C2H5NO2 (space group #144), pressure: 4 GPa by HSE06+D3 → computed bandgap energy 6.82 eV [lab value: C2H5NO2 (P31) at ambient pressure: optical gap 4.86 eV (UV-vis transmission)]
Ru4CoIr7 (space group C2), -1.2% uniaxial strain along [010] by CHGNet 0.3.0 (machine-learned potential) → E_strained − E_unstrained 1.536 meV/atom, σ (uniaxial, tension positive) -3.070 GPa
Mn2Pd3Ag4Au2 (space group C2/m), spins ferromagnetic by AM05 → total magnetic moment per atom 0.79 Bohr magnetons per atom
lanthanum fluoride (space group #194) by TASK → median ħω of optical transitions 14.03 eV
TaMnNi5Rh (space group Pmmm), -0.8% uniaxial strain along [010] by PBEsol → 589 nm reflectivity 64.46 %, refractive index at a wavelength of 589 nm 4.292, optical constant k at λ = 589 nm 4.505, refractive index at a wavelength of 193 nm 1.065, optical constant k at λ = 193 nm 2.194
H4MnNS6Sb3 (space group #146) by PBEsol+DMFT → highest long-lived on-site d-electron moment in the paramagnetic (PM) phase 4.822 μ_B, maximum short-time (τ = 0) d-shell moment 4.840 μ_B
Sr3Zn (space group #123), (001) biaxial strain, ε∥ = +3%, ε⊥ = 0 by AM05 → density of states within about 0.2 eV of the Fermi energy 1.032 states/eV per atom, ⟨vF⟩ 3.231 10⁵ m/s
Sc3RhGaAl2SnGe (space group Ima2) by rev-vdW-DF2 → density of states within about 0.4 eV of the Fermi energy 0.360 states/eV per atom
NbWMo2 (space group Fm-3m) by HISS → computed bandgap energy 0.00 eV
K4O4Th (space group #12) by HSE06 → volume per atom 21.1 A^3/atom
MgTaAg6 (space group P4/mmm), on the lattice of MgTaPd6 by r2SCAN → density of states within about 0.2 eV of the Fermi energy 0.558 states/eV per atom
F6KRuTl (space group #216) by r2SCAN → volume per atom 16.5 A^3/atom
Pt8Zr (space group #139) by r2SCAN → D_calc 19.34 g cm⁻³, average nearest-neighbor distance 2.797 angstrom, a-axis lattice constant 8.449 angstrom, unit-cell edge length c 3.974 angstrom, ⟨d⟩ from the Zr site to its 12 NNs 2.801 angstrom [lab value: a = 8.413, c = 3.955 Å (polycrystal, X-ray diffraction at room temperature)]
Mo4Ti (space group #12), (010) in-plane biaxial strain of +2% by PBEsol → computed bandgap energy 0.00 eV
Ni3PtSi2 (space group #187), pressure: 3 GPa by PBEsol → computed bandgap energy 0.00 eV
ReS6V2 (space group #8), +1.5% [010] uniaxial strain by HSEsol+SOC → computed bandgap energy 0.00 eV